DFT results

[PET-OMat-S (machine-learned potential)] wolframite-type InVO4 (P2/c), -0.75% biaxial strain in the (100) plane: volume = 11.4 Å³/atom; vs measured: unstrained InVO4 (Cmcm): volume = 13.53 Å³/atom (diffraction)
[r2SCAN+rVV10] TiCu2Ni2 (I4/mmm): volume = 11.9 Å³/atom
[DFT (PBEsol)] ordered Ta0.25Nb0.75C (Pm-3m): volume = 11.0 Å³/atom
[r2SCAN meta-GGA] MgTiIrGa (F-43m), +2% uniaxial strain along [111]: volume = 15.1 Å³/atom